Relaxed structures from a DFT study of Ce on Ga's site in Ga2O3 (R-3c)

They can include metastable forms and reference structures, such as a clean host or a free molecule. Learned potentials proposed many of the starting structures, and made any amorphous part.

A periodic cell (CeGa31O48, charge +1), relaxed in r2SCAN:
80
Lattice="-4.9855 -8.6352 0 -9.971 0 0 -4.9855 -2.8784 -8.9624" pbc="T T T"
Ga -14.953 -8.636 -8.667
Ga -9.99 -8.536 -8.715
Ga -7.554 -4.389 -8.716
Ga -12.361 -4.35 -8.716
O -8.863 -9.808 -7.857
O -9.191 -7.023 -7.862
O -11.454 -5.8 -7.864
O -14.025 -4.688 -7.86
O -9.26 -4.449 -7.861
O -7.014 -2.776 -7.858
O -14.025 -10.055 -7.822
O -11.695 -8.8 -7.833
O -16.645 -8.729 -7.822
O -14.19 -7.122 -7.821
O -6.468 -5.732 -7.831
O -11.739 -2.738 -7.832
Ce -4.984 -2.88 -7.308
Ga -12.448 -7.208 -7.017
Ga -7.474 -7.181 -7.017
Ga -9.983 -2.886 -7.017
Ga -17.371 -10.014 -6.385
Ga -12.554 -10.044 -6.385
Ga -14.937 -5.855 -6.385
Ga -9.969 -5.759 -6.432
O -15.678 -10.207 -5.574
O -10.796 -10.181 -5.563
O -13.235 -8.484 -5.574
O -8.233 -8.492 -5.583
O -15.949 -7.225 -5.573
O -10.949 -7.2 -5.608
O -13.201 -5.897 -5.584
O -8.229 -5.888 -5.609
O -5.726 -4.263 -5.564
O -10.728 -4.191 -5.61
O -8.471 -2.891 -5.583
O -13.385 -2.833 -5.564
Ga -9.98 -8.626 -4.774
Ga -12.447 -4.316 -4.774
Ga -7.478 -4.335 -4.774
Ga -14.954 -8.638 -4.742
Ga -12.46 -7.185 -4.177
Ga -7.486 -7.201 -4.177
Ga -9.958 -2.889 -4.177
Ga -4.982 -2.88 -4.188
O -9.224 -7.322 -3.368
O -11.696 -5.617 -3.368
O -8.982 -4.333 -3.369
O -3.99 -4.307 -3.38
O -6.713 -3.024 -3.379
O -4.242 -1.306 -3.379
O -11.503 -8.626 -3.337
O -6.492 -8.636 -3.34
O -14.197 -7.328 -3.34
O -6.716 -5.653 -3.335
O -11.682 -2.992 -3.335
O -9.214 -1.308 -3.34
Ga -4.965 -5.751 -2.556
Ga -7.477 -1.46 -2.557
Ga -2.504 -1.429 -2.557
Ga -9.967 -5.758 -2.542
Ga -14.953 -8.638 -1.953
Ga -9.982 -8.628 -1.97
Ga -12.447 -4.312 -1.97
Ga -7.475 -4.336 -1.969
O -8.253 -8.78 -1.164
O -13.44 -5.734 -1.163
O -8.211 -2.766 -1.166
O -10.72 -7.065 -1.126
O -8.462 -5.757 -1.125
O -10.722 -4.457 -1.127
O -5.733 -4.448 -1.147
O -3.252 -2.752 -1.145
O -5.961 -1.446 -1.145
O -13.253 -8.753 -1.035
O -5.734 -7.113 -1.033
O -10.916 -1.416 -1.033
Ga -7.536 -7.203 -0.314
Ga -12.434 -7.142 -0.314
Ga -9.933 -2.931 -0.315
Ga -4.983 -2.881 -0.313

A periodic cell (CeGa31O48, charge -1), relaxed in r2SCAN with forces of up to 0.14 eV/Å left:
80
Lattice="-4.9855 -8.6352 0 -9.971 0 0 -4.9855 -2.8784 -8.9624" pbc="T T T"
Ga -14.955 -8.637 -8.662
Ga -9.995 -8.529 -8.689
Ga -12.363 -4.351 -8.689
Ga -7.556 -4.386 -8.688
O -11.451 -5.809 -7.852
O -14.047 -10.04 -7.808
O -8.827 -9.735 -7.836
O -11.704 -8.785 -7.82
O -16.623 -8.716 -7.806
O -14.197 -7.151 -7.804
O -9.191 -7.009 -7.848
O -6.48 -5.747 -7.826
O -13.993 -4.761 -7.832
O -9.273 -4.448 -7.849
O -7.087 -2.773 -7.827
O -11.731 -2.733 -7.823
Ce -4.975 -2.881 -7.447
Ga -12.461 -7.208 -7.004
Ga -7.472 -7.187 -7.005
Ga -9.982 -2.874 -7.004
Ga -12.533 -10.058 -6.372
Ga -17.393 -10.019 -6.375
Ga -14.938 -5.829 -6.376
Ga -9.972 -5.757 -6.423
O -15.692 -10.202 -5.556
O -10.794 -10.171 -5.552
O -13.232 -8.495 -5.556
O -8.226 -8.481 -5.558
O -15.942 -7.212 -5.553
O -10.947 -7.197 -5.59
O -13.2 -5.91 -5.56
O -8.233 -5.885 -5.595
O -5.737 -4.264 -5.557
O -10.733 -4.192 -5.596
O -8.485 -2.885 -5.555
O -13.382 -2.834 -5.556
Ga -9.984 -8.635 -4.771
Ga -12.46 -4.306 -4.774
Ga -7.471 -4.33 -4.773
Ga -14.955 -8.635 -4.737
Ga -12.462 -7.182 -4.164
Ga -7.489 -7.2 -4.164
Ga -9.962 -2.887 -4.164
Ga -4.987 -2.876 -4.249
O -9.23 -7.319 -3.354
O -11.698 -5.611 -3.356
O -8.984 -4.335 -3.358
O -3.993 -4.296 -3.374
O -6.708 -3.029 -3.369
O -4.256 -1.305 -3.369
O -11.516 -8.622 -3.315
O -6.495 -8.634 -3.322
O -14.199 -7.326 -3.321
O -6.716 -5.659 -3.314
O -11.681 -2.982 -3.315
O -9.217 -1.306 -3.319
Ga -9.971 -5.755 -2.53
Ga -4.957 -5.738 -2.546
Ga -7.475 -1.473 -2.546
Ga -2.524 -1.422 -2.545
Ga -9.993 -8.624 -1.962
Ga -12.445 -4.302 -1.965
Ga -7.473 -4.342 -1.963
Ga -14.956 -8.636 -1.944
O -8.266 -8.779 -1.158
O -13.437 -5.719 -1.16
O -8.207 -2.773 -1.162
O -10.734 -7.06 -1.117
O -8.46 -5.764 -1.114
O -10.717 -4.448 -1.12
O -5.731 -4.449 -1.132
O -3.252 -2.744 -1.131
O -5.968 -1.444 -1.128
O -13.268 -8.743 -0.999
O -5.734 -7.124 -0.995
O -10.901 -1.402 -0.986
Ga -7.546 -7.214 -0.279
Ga -12.444 -7.125 -0.282
Ga -9.921 -2.934 -0.281
Ga -4.983 -2.877 -0.302

A periodic cell (CeGa31O48, atomic moments summing to 0.9 μB), relaxed in r2SCAN with forces of up to 0.16 eV/Å left:
80
Lattice="-4.9855 -8.6352 0 -9.971 0 0 -4.9855 -2.8784 -8.9624" pbc="T T T"
Ga -14.952 -8.637 -8.672
Ga -9.984 -8.533 -8.701
Ga -12.363 -4.356 -8.7
Ga -7.557 -4.385 -8.7
O -8.808 -9.73 -7.856
O -9.183 -7.009 -7.86
O -11.446 -5.813 -7.862
O -13.986 -4.778 -7.855
O -9.275 -4.45 -7.86
O -7.107 -2.767 -7.854
O -14.052 -10.038 -7.815
O -11.696 -8.791 -7.833
O -16.616 -8.714 -7.815
O -14.191 -7.156 -7.813
O -6.476 -5.74 -7.833
O -11.731 -2.74 -7.834
Ce -4.98 -2.883 -7.453
Ga -12.456 -7.213 -7.015
Ga -7.465 -7.188 -7.015
Ga -9.982 -2.875 -7.015
Ga -12.534 -10.063 -6.388
Ga -17.397 -10.02 -6.39
Ga -14.929 -5.829 -6.389
Ga -9.968 -5.759 -6.434
O -15.695 -10.204 -5.566
O -10.8 -10.17 -5.557
O -13.228 -8.5 -5.565
O -8.223 -8.48 -5.567
O -15.938 -7.212 -5.564
O -10.945 -7.2 -5.604
O -13.196 -5.913 -5.568
O -8.231 -5.887 -5.606
O -5.734 -4.274 -5.557
O -10.73 -4.194 -5.606
O -8.486 -2.889 -5.566
O -13.372 -2.833 -5.557
Ga -14.954 -8.638 -4.75
Ga -9.981 -8.637 -4.784
Ga -12.456 -4.308 -4.786
Ga -7.469 -4.333 -4.783
Ga -4.983 -2.879 -4.27
Ga -12.46 -7.186 -4.175
Ga -7.485 -7.201 -4.175
Ga -9.959 -2.888 -4.175
O -9.229 -7.32 -3.37
O -11.692 -5.612 -3.371
O -8.981 -4.338 -3.37
O -3.989 -4.295 -3.385
O -6.704 -3.032 -3.383
O -4.255 -1.309 -3.383
O -11.514 -8.623 -3.323
O -6.491 -8.636 -3.333
O -14.199 -7.328 -3.333
O -6.713 -5.663 -3.322
O -11.676 -2.982 -3.322
O -9.215 -1.307 -3.333
Ga -4.952 -5.737 -2.56
Ga -7.473 -1.477 -2.558
Ga -2.523 -1.424 -2.559
Ga -9.968 -5.758 -2.54
Ga -14.953 -8.638 -1.952
Ga -9.994 -8.628 -1.977
Ga -12.441 -4.301 -1.978
Ga -7.469 -4.345 -1.976
O -8.267 -8.781 -1.182
O -13.434 -5.721 -1.183
O -8.204 -2.778 -1.183
O -10.731 -7.062 -1.13
O -8.458 -5.768 -1.129
O -5.728 -4.452 -1.142
O -10.714 -4.448 -1.131
O -3.25 -2.744 -1.141
O -5.968 -1.448 -1.14
O -13.263 -8.749 -1.013
O -5.731 -7.123 -1.01
O -10.908 -1.409 -1.01
Ga -7.546 -7.218 -0.296
Ga -12.442 -7.126 -0.296
Ga -9.917 -2.933 -0.295
Ga -4.982 -2.88 -0.311

A periodic cell (CeGa31O48, charge +2, atomic moments summing to 0.9 μB), relaxed in r2SCAN with forces of up to 0.24 eV/Å left:
80
Lattice="-4.9855 -8.6352 0 -9.971 0 0 -4.9855 -2.8784 -8.9624" pbc="T T T"
Ga -14.966 -8.64 -8.695
Ga -9.996 -8.532 -8.715
Ga -7.556 -4.387 -8.723
Ga -12.326 -4.35 -8.734
O -8.891 -9.831 -7.851
O -9.188 -7.023 -7.865
O -11.442 -5.795 -7.864
O -9.252 -4.439 -7.862
O -14.019 -10.05 -7.829
O -11.704 -8.786 -7.835
O -16.658 -8.731 -7.83
O -14.192 -7.104 -7.818
O -6.454 -5.719 -7.828
O -13.982 -4.732 -7.831
O -11.741 -2.734 -7.835
O -7.017 -2.743 -7.848
Ce -4.983 -2.93 -7.307
Ga -12.432 -7.198 -7.006
Ga -7.478 -7.174 -7.015
Ga -9.985 -2.884 -7.007
Ga -17.371 -10.013 -6.381
Ga -12.55 -10.028 -6.377
Ga -9.963 -5.759 -6.427
Ga -14.948 -5.871 -6.342
O -15.679 -10.207 -5.579
O -10.787 -10.191 -5.575
O -13.242 -8.477 -5.579
O -8.233 -8.495 -5.59
O -15.956 -7.241 -5.573
O -10.946 -7.201 -5.604
O -13.202 -5.905 -5.58
O -8.226 -5.886 -5.609
O -5.726 -4.266 -5.562
O -10.728 -4.191 -5.608
O -8.468 -2.883 -5.587
O -13.388 -2.845 -5.572
Ga -9.968 -8.623 -4.778
Ga -12.442 -4.33 -4.77
Ga -7.487 -4.331 -4.77
Ga -14.957 -8.645 -4.733
Ga -12.461 -7.189 -4.172
Ga -7.486 -7.202 -4.173
Ga -9.961 -2.886 -4.178
Ga -4.983 -2.883 -4.171
O -9.221 -7.325 -3.364
O -11.7 -5.62 -3.363
O -8.986 -4.325 -3.365
O -3.99 -4.311 -3.381
O -6.719 -3.02 -3.384
O -4.239 -1.305 -3.387
O -11.501 -8.635 -3.349
O -6.493 -8.637 -3.334
O -14.198 -7.328 -3.336
O -6.718 -5.65 -3.34
O -11.688 -2.99 -3.34
O -9.219 -1.309 -3.335
Ga -9.968 -5.758 -2.56
Ga -4.97 -5.75 -2.555
Ga -7.48 -1.46 -2.561
Ga -2.508 -1.427 -2.56
Ga -14.954 -8.629 -1.954
Ga -9.972 -8.631 -1.975
Ga -12.458 -4.32 -1.971
Ga -7.473 -4.329 -1.971
O -8.245 -8.772 -1.153
O -13.445 -5.739 -1.153
O -5.737 -4.445 -1.15
O -8.217 -2.763 -1.152
O -3.244 -2.75 -1.15
O -5.95 -1.449 -1.158
O -10.723 -7.067 -1.133
O -8.474 -5.742 -1.126
O -10.729 -4.46 -1.129
O -13.256 -8.761 -1.026
O -5.736 -7.105 -1.034
O -10.911 -1.401 -1.009
Ga -12.439 -7.151 -0.325
Ga -7.53 -7.177 -0.336
Ga -9.955 -2.929 -0.34
Ga -4.974 -2.887 -0.32

A periodic cell (CeGa75O114, charge +1), relaxed in r2SCAN with forces of up to 0.10 eV/Å left:
190
Lattice="7.4783 10.0743 4.4812 12.4638 -1.4392 -4.4812 -4.9855 11.5135 -4.4812" pbc="T T T"
O 8.403 8.268 -7.85
O 5.45 10.176 -7.849
O 8.579 11.778 -7.85
Ce 7.478 10.072 -7.284
Ga 7.488 7.098 -6.373
Ga 4.895 11.553 -6.373
Ga 10.05 11.571 -6.372
O 9.215 4.441 -5.586
O 6.482 5.717 -5.578
O 11.481 5.766 -5.6
O 4.23 7.061 -5.598
O 9.225 7.057 -5.579
O 6.73 8.696 -5.553
O 1.745 8.76 -5.6
O 11.711 8.768 -5.598
O 3.991 10.068 -5.579
O 9.045 10.115 -5.553
O 1.73 11.385 -5.586
O 6.658 11.41 -5.554
O 11.748 11.39 -5.578
O 4.203 13.114 -5.578
O 9.216 13.096 -5.579
O 6.492 14.393 -5.598
O 11.487 14.395 -5.586
O 9.206 15.695 -5.6
Ga 7.483 4.298 -4.751
Ga 12.47 4.358 -4.776
Ga 0.031 8.608 -4.775
Ga 2.474 12.957 -4.751
Ga 12.477 12.966 -4.751
Ga 9.932 17.256 -4.775
Ga 4.974 8.619 -4.75
Ga 9.989 8.633 -4.75
Ga 7.47 12.97 -4.75
Ga 12.434 1.551 -4.231
Ga 4.981 5.746 -4.171
Ga 9.966 5.754 -4.174
Ga -2.382 10.043 -4.23
Ga 2.493 10.079 -4.174
Ga 7.478 10.074 -4.162
Ga 12.474 10.076 -4.171
Ga 4.978 14.4 -4.172
Ga 9.975 14.389 -4.174
Ga 12.381 18.628 -4.231
O 13.227 3.057 -3.362
O 10.949 4.315 -3.361
O 3.248 5.63 -3.356
O 8.23 5.629 -3.35
O 13.217 5.643 -3.36
O 0.771 7.319 -3.36
O 10.723 7.326 -3.351
O -1.474 8.604 -3.362
O 3.475 8.637 -3.351
O 8.46 8.638 -3.354
O 13.442 8.633 -3.356
O 0.755 9.948 -3.361
O 5.743 9.941 -3.354
O 3.252 11.645 -3.35
O 8.23 11.643 -3.354
O 10.951 12.948 -3.35
O 8.235 14.258 -3.351
O 5.744 15.96 -3.356
O 10.73 15.96 -3.361
O 8.445 17.259 -3.36
O 10.68 18.561 -3.362
O 8.399 0.04 -3.333
O 10.729 1.285 -3.338
O 8.231 3.01 -3.346
O 5.966 4.314 -3.345
O 5.734 7.315 -3.342
O 10.739 9.943 -3.341
O 13.221 11.645 -3.345
O -1.759 11.653 -3.337
O 0.983 12.954 -3.346
O 5.96 12.963 -3.342
O -1.673 14.293 -3.333
O 3.246 14.263 -3.345
O 13.219 14.259 -3.346
O 15.706 15.889 -3.332
O 13.464 17.284 -3.337
Ga 4.977 2.889 -2.522
Ga 9.97 2.884 -2.527
Ga 14.961 2.892 -2.532
Ga -2.484 7.184 -2.532
Ga 2.498 7.199 -2.527
Ga 7.476 7.197 -2.526
Ga 12.457 7.199 -2.528
Ga 0.005 11.511 -2.527
Ga 4.987 11.514 -2.526
Ga 9.97 11.511 -2.526
Ga 14.95 11.501 -2.522
Ga 2.506 15.832 -2.522
Ga 7.478 15.824 -2.527
Ga 12.458 15.827 -2.527
Ga 9.955 20.146 -2.532
Ga 2.5 4.336 -1.953
Ga 14.935 8.632 -1.953
Ga 4.998 17.254 -1.953
Ga 4.99 0.007 -1.945
Ga 7.476 4.323 -1.93
Ga 12.455 4.322 -1.945
Ga 0.008 8.639 -1.945
Ga 4.988 8.635 -1.932
Ga 9.968 8.637 -1.932
Ga 7.476 12.949 -1.932
Ga 12.458 12.948 -1.93
Ga 2.498 12.95 -1.93
Ga 17.44 12.953 -1.945
Ga 0.003 17.262 -1.944
Ga 9.97 17.261 -1.945
O 4.241 1.574 -1.109
O 1.51 2.906 -1.149
O 6.495 2.885 -1.105
O -0.757 4.208 -1.125
O 4.229 4.195 -1.113
O 9.214 4.193 -1.114
O 1.739 5.897 -1.119
O 6.719 5.893 -1.108
O 11.701 5.885 -1.121
O 16.675 5.875 -1.124
O 4.007 7.2 -1.11
O 8.986 7.202 -1.111
O 13.964 7.193 -1.119
O 1.738 8.51 -1.121
O 6.723 8.507 -1.109
O 11.701 8.505 -1.11
O 16.669 8.49 -1.149
O 4.236 10.204 -1.111
O 9.212 10.204 -1.109
O 14.193 10.2 -1.113
O 1.517 11.51 -1.114
O 6.498 11.511 -1.109
O 11.477 11.508 -1.108
O 16.457 11.52 -1.108
O 4.236 12.821 -1.108
O 9.211 12.816 -1.111
O 14.195 12.818 -1.105
O 1.743 14.519 -1.105
O 6.724 14.516 -1.11
O 11.702 14.518 -1.114
O 4.011 15.827 -1.113
O 8.993 15.826 -1.121
O 1.735 17.127 -1.108
O 6.73 17.131 -1.119
O 4.254 18.826 -1.149
O 6.515 20.138 -1.124
Ga 2.524 1.498 -0.302
Ga 4.983 5.763 -0.289
Ga 9.969 5.76 -0.295
Ga 2.496 10.073 -0.295
Ga 7.478 10.074 -0.295
Ga 12.458 10.069 -0.289
Ga 17.381 10.071 -0.302
Ga 4.992 14.39 -0.289
Ga 9.968 14.388 -0.295
Ga 2.528 18.652 -0.302
Ga 5.018 2.901 0.308
Ga 2.49 7.198 0.297
Ga 7.479 7.192 0.303
Ga 12.462 7.192 0.297
Ga 4.982 11.514 0.303
Ga 9.972 11.515 0.303
Ga 14.92 11.53 0.308
Ga 2.496 15.791 0.308
Ga 7.481 15.832 0.297
O 5.76 4.468 1.129
O 3.48 5.766 1.127
O 8.461 5.755 1.125
O 5.749 7.083 1.147
O 10.731 7.061 1.114
O 3.242 8.763 1.114
O 8.232 8.767 1.138
O 13.207 8.765 1.127
O 5.969 10.074 1.138
O 10.933 10.073 1.147
O 3.246 11.382 1.125
O 8.232 11.38 1.138
O 13.192 11.389 1.129
O 5.751 13.067 1.147
O 10.726 13.085 1.125
O 3.482 14.365 1.129
O 8.46 14.398 1.114
O 5.746 15.691 1.127
Ga 4.971 8.645 1.937
Ga 9.968 8.618 1.937
Ga 7.493 12.959 1.937
Ga 7.478 10.074 2.52
O 6.533 8.656 3.455
O 9.178 9.964 3.455
O 6.723 11.6 3.456

A periodic cell (CeGa31O48, charge +2, net moment 1 μB), relaxed in HSE06 with forces of up to 0.21 eV/Å left:
80
Lattice="-4.9855 -8.6352 0 -9.971 0 0 -4.9855 -2.8784 -8.9624" pbc="T T T"
Ga -14.996 -8.689 -8.756
Ga -10.001 -8.536 -8.71
Ga -12.34 -4.371 -8.736
Ga -7.559 -4.379 -8.708
O -9.19 -7.024 -7.862
O -11.433 -5.787 -7.853
O -14.026 -4.87 -7.876
O -9.252 -4.432 -7.855
O -6.962 -2.758 -7.858
O -14.023 -10.025 -7.833
O -8.89 -9.842 -7.85
O -11.697 -8.775 -7.823
O -16.639 -8.726 -7.83
O -6.462 -5.735 -7.837
O -11.752 -2.751 -7.83
O -14.134 -7.108 -7.721
Ce -4.956 -2.929 -7.319
Ga -7.47 -7.173 -7.037
Ga -9.987 -2.871 -7.021
Ga -12.347 -7.193 -6.947
Ga -17.376 -10.012 -6.379
Ga -12.534 -10.033 -6.389
Ga -9.937 -5.733 -6.423
Ga -14.951 -5.85 -6.285
O -15.686 -10.205 -5.579
O -10.768 -10.191 -5.6
O -13.231 -8.48 -5.572
O -8.227 -8.49 -5.595
O -15.941 -7.241 -5.567
O -10.924 -7.181 -5.583
O -8.21 -5.881 -5.609
O -10.724 -4.184 -5.6
O -5.728 -4.246 -5.581
O -13.394 -2.859 -5.598
O -8.469 -2.873 -5.596
O -13.193 -5.897 -5.548
Ga -9.967 -8.637 -4.79
Ga -12.438 -4.313 -4.765
Ga -7.493 -4.318 -4.776
Ga -14.95 -8.652 -4.737
Ga -7.485 -7.2 -4.177
Ga -9.967 -2.882 -4.186
Ga -4.983 -2.876 -4.188
Ga -12.463 -7.184 -4.139
O -9.222 -7.329 -3.37
O -11.698 -5.609 -3.351
O -8.987 -4.327 -3.379
O -3.995 -4.3 -3.381
O -6.714 -3.025 -3.398
O -4.247 -1.307 -3.395
O -11.512 -8.637 -3.335
O -6.499 -8.635 -3.339
O -14.202 -7.322 -3.325
O -6.715 -5.649 -3.336
O -11.682 -2.983 -3.32
O -9.221 -1.305 -3.338
Ga -9.961 -5.762 -2.589
Ga -4.967 -5.735 -2.552
Ga -7.484 -1.48 -2.579
Ga -2.527 -1.417 -2.572
Ga -14.965 -8.609 -1.961
Ga -9.992 -8.633 -1.974
Ga -12.458 -4.31 -1.965
Ga -7.474 -4.345 -1.973
O -8.267 -8.775 -1.16
O -13.444 -5.734 -1.154
O -8.226 -2.782 -1.182
O -5.966 -1.459 -1.153
O -10.753 -7.074 -1.144
O -8.481 -5.754 -1.12
O -10.715 -4.453 -1.111
O -5.739 -4.442 -1.144
O -3.244 -2.743 -1.141
O -13.296 -8.775 -0.984
O -5.745 -7.099 -1.028
O -10.922 -1.366 -1.014
Ga -9.991 -2.876 -0.42
Ga -12.467 -7.163 -0.317
Ga -7.534 -7.2 -0.322
Ga -4.971 -2.886 -0.311

A periodic cell (CeGa31O48, charge +1), relaxed in HSE06:
80
Lattice="-4.9855 -8.6352 0 -9.971 0 0 -4.9855 -2.8784 -8.9624" pbc="T T T"
Ga -14.954 -8.637 -8.66
Ga -9.996 -8.535 -8.718
Ga -7.55 -4.394 -8.719
Ga -12.358 -4.345 -8.72
O -8.876 -9.823 -7.863
O -9.194 -7.027 -7.859
O -11.456 -5.793 -7.862
O -14.031 -4.671 -7.864
O -9.254 -4.45 -7.859
O -6.995 -2.779 -7.862
O -14.022 -10.059 -7.822
O -11.698 -8.794 -7.83
O -16.651 -8.73 -7.823
O -14.188 -7.118 -7.822
O -6.471 -5.738 -7.83
O -11.734 -2.738 -7.83
Ce -4.983 -2.882 -7.299
Ga -12.446 -7.206 -7.02
Ga -7.475 -7.181 -7.02
Ga -9.983 -2.888 -7.019
Ga -17.368 -10.013 -6.384
Ga -12.555 -10.04 -6.383
Ga -14.939 -5.86 -6.384
Ga -9.968 -5.758 -6.428
O -15.68 -10.204 -5.573
O -10.79 -10.182 -5.573
O -13.236 -8.486 -5.573
O -8.231 -8.495 -5.583
O -15.946 -7.226 -5.571
O -10.948 -7.2 -5.607
O -13.205 -5.898 -5.584
O -8.229 -5.888 -5.607
O -5.729 -4.26 -5.573
O -10.729 -4.191 -5.608
O -8.47 -2.887 -5.582
O -13.388 -2.837 -5.573
Ga -9.978 -8.627 -4.777
Ga -12.447 -4.317 -4.776
Ga -7.48 -4.333 -4.776
Ga -14.954 -8.638 -4.742
Ga -12.459 -7.186 -4.175
Ga -7.485 -7.202 -4.175
Ga -9.959 -2.886 -4.175
Ga -4.982 -2.88 -4.187
O -9.223 -7.322 -3.368
O -11.696 -5.618 -3.368
O -8.984 -4.332 -3.369
O -3.991 -4.305 -3.383
O -6.712 -3.025 -3.382
O -4.243 -1.308 -3.382
O -11.504 -8.629 -3.336
O -6.492 -8.636 -3.338
O -14.197 -7.326 -3.337
O -6.713 -5.652 -3.335
O -11.685 -2.989 -3.334
O -9.213 -1.307 -3.338
Ga -4.96 -5.748 -2.56
Ga -7.477 -1.465 -2.561
Ga -2.509 -1.426 -2.56
Ga -9.968 -5.759 -2.542
Ga -9.984 -8.627 -1.969
Ga -12.444 -4.311 -1.968
Ga -7.476 -4.339 -1.968
Ga -14.953 -8.637 -1.947
O -8.256 -8.78 -1.164
O -13.439 -5.731 -1.164
O -8.21 -2.769 -1.166
O -10.723 -7.066 -1.124
O -8.461 -5.76 -1.123
O -10.721 -4.455 -1.125
O -5.733 -4.447 -1.145
O -3.253 -2.752 -1.143
O -5.961 -1.448 -1.145
O -13.254 -8.75 -1.031
O -5.736 -7.116 -1.028
O -10.912 -1.417 -1.028
Ga -7.534 -7.205 -0.316
Ga -12.437 -7.144 -0.317
Ga -9.933 -2.928 -0.317
Ga -4.983 -2.881 -0.31

A periodic cell (CeGa31O48, charge -1), relaxed in HSE06 with forces of up to 0.12 eV/Å left:
80
Lattice="-4.9855 -8.6352 0 -9.971 0 0 -4.9855 -2.8784 -8.9624" pbc="T T T"
Ga -14.956 -8.637 -8.656
Ga -9.999 -8.526 -8.689
Ga -7.554 -4.391 -8.689
Ga -12.357 -4.346 -8.689
O -14.047 -10.043 -7.807
O -8.826 -9.736 -7.845
O -11.706 -8.779 -7.819
O -16.627 -8.715 -7.802
O -14.196 -7.148 -7.801
O -9.192 -7.01 -7.843
O -11.45 -5.806 -7.847
O -6.484 -5.751 -7.825
O -13.989 -4.765 -7.838
O -9.27 -4.449 -7.845
O -7.09 -2.771 -7.835
O -11.721 -2.733 -7.822
Ce -4.976 -2.882 -7.475
Ga -12.461 -7.208 -7.004
Ga -7.471 -7.185 -7.004
Ga -9.982 -2.875 -7.004
Ga -12.525 -10.058 -6.37
Ga -17.399 -10.027 -6.374
Ga -14.942 -5.823 -6.373
Ga -9.971 -5.756 -6.416
O -15.697 -10.199 -5.554
O -10.787 -10.174 -5.551
O -13.232 -8.499 -5.555
O -8.223 -8.483 -5.559
O -15.939 -7.211 -5.551
O -10.945 -7.198 -5.588
O -13.203 -5.911 -5.56
O -8.232 -5.882 -5.592
O -5.74 -4.258 -5.557
O -10.735 -4.192 -5.593
O -8.486 -2.881 -5.555
O -13.393 -2.84 -5.56
Ga -9.982 -8.638 -4.773
Ga -12.463 -4.306 -4.777
Ga -7.47 -4.326 -4.773
Ga -14.955 -8.635 -4.74
Ga -12.461 -7.184 -4.163
Ga -7.488 -7.199 -4.163
Ga -9.963 -2.885 -4.162
Ga -4.99 -2.877 -4.248
O -9.229 -7.318 -3.356
O -11.696 -5.611 -3.359
O -8.987 -4.335 -3.36
O -3.992 -4.295 -3.374
O -6.71 -3.027 -3.367
O -4.254 -1.306 -3.37
O -11.516 -8.624 -3.312
O -6.496 -8.635 -3.323
O -14.2 -7.323 -3.32
O -6.714 -5.659 -3.31
O -11.683 -2.979 -3.313
O -9.217 -1.305 -3.32
Ga -9.971 -5.756 -2.532
Ga -4.952 -5.734 -2.548
Ga -7.476 -1.476 -2.548
Ga -2.528 -1.42 -2.548
Ga -9.993 -8.625 -1.962
Ga -12.443 -4.301 -1.965
Ga -7.475 -4.343 -1.962
Ga -14.956 -8.635 -1.94
O -8.268 -8.778 -1.16
O -13.434 -5.718 -1.161
O -8.206 -2.775 -1.164
O -10.732 -7.061 -1.118
O -8.461 -5.766 -1.114
O -10.716 -4.449 -1.12
O -5.731 -4.447 -1.131
O -3.254 -2.745 -1.131
O -5.966 -1.445 -1.128
O -13.269 -8.742 -0.996
O -5.734 -7.126 -0.992
O -10.9 -1.402 -0.985
Ga -7.544 -7.213 -0.282
Ga -12.443 -7.127 -0.285
Ga -9.922 -2.933 -0.285
Ga -4.984 -2.877 -0.299

A periodic cell (CeGa31O48, net moment 1 μB), relaxed in HSE06 with forces of up to 0.18 eV/Å left:
80
Lattice="-4.9855 -8.6352 0 -9.971 0 0 -4.9855 -2.8784 -8.9624" pbc="T T T"
Ga -14.953 -8.637 -8.665
Ga -9.986 -8.529 -8.704
Ga -12.357 -4.358 -8.705
Ga -7.559 -4.388 -8.704
O -8.806 -9.727 -7.864
O -9.184 -7.009 -7.858
O -11.445 -5.813 -7.86
O -13.983 -4.781 -7.863
O -9.275 -4.45 -7.859
O -7.112 -2.766 -7.862
O -14.055 -10.043 -7.813
O -11.694 -8.788 -7.83
O -16.62 -8.71 -7.813
O -14.186 -7.156 -7.812
O -6.476 -5.738 -7.831
O -11.733 -2.744 -7.83
Ce -4.986 -2.878 -7.448
Ga -12.454 -7.215 -7.016
Ga -7.464 -7.183 -7.016
Ga -9.987 -2.878 -7.015
Ga -12.532 -10.064 -6.387
Ga -17.399 -10.021 -6.388
Ga -14.929 -5.83 -6.387
Ga -9.968 -5.758 -6.43
O -15.698 -10.202 -5.566
O -10.799 -10.169 -5.555
O -13.229 -8.503 -5.565
O -8.223 -8.481 -5.569
O -15.936 -7.212 -5.564
O -10.943 -7.201 -5.603
O -13.196 -5.913 -5.569
O -8.23 -5.883 -5.604
O -5.735 -4.275 -5.558
O -10.732 -4.195 -5.604
O -8.487 -2.887 -5.568
O -13.372 -2.837 -5.558
Ga -14.953 -8.638 -4.753
Ga -9.981 -8.638 -4.784
Ga -12.456 -4.309 -4.784
Ga -7.468 -4.33 -4.783
Ga -4.983 -2.879 -4.27
Ga -12.459 -7.187 -4.175
Ga -7.485 -7.201 -4.175
Ga -9.96 -2.886 -4.175
O -9.228 -7.319 -3.371
O -11.691 -5.614 -3.371
O -8.984 -4.338 -3.372
O -3.988 -4.295 -3.386
O -6.704 -3.032 -3.384
O -4.253 -1.31 -3.386
O -11.516 -8.625 -3.319
O -6.491 -8.636 -3.333
O -14.198 -7.327 -3.333
O -6.71 -5.665 -3.319
O -11.675 -2.979 -3.318
O -9.213 -1.306 -3.332
Ga -4.947 -5.736 -2.562
Ga -7.473 -1.481 -2.561
Ga -2.526 -1.421 -2.561
Ga -9.968 -5.758 -2.541
Ga -9.996 -8.628 -1.978
Ga -12.439 -4.3 -1.978
Ga -7.469 -4.349 -1.977
Ga -14.953 -8.637 -1.948
O -8.271 -8.78 -1.185
O -13.431 -5.718 -1.185
O -8.203 -2.782 -1.187
O -10.732 -7.063 -1.128
O -8.458 -5.769 -1.127
O -5.728 -4.45 -1.143
O -10.714 -4.448 -1.129
O -3.252 -2.745 -1.141
O -5.966 -1.45 -1.142
O -13.266 -8.75 -1.006
O -5.731 -7.125 -1.004
O -10.905 -1.407 -1.004
Ga -7.545 -7.218 -0.298
Ga -12.443 -7.128 -0.299
Ga -9.916 -2.932 -0.299
Ga -4.982 -2.881 -0.311
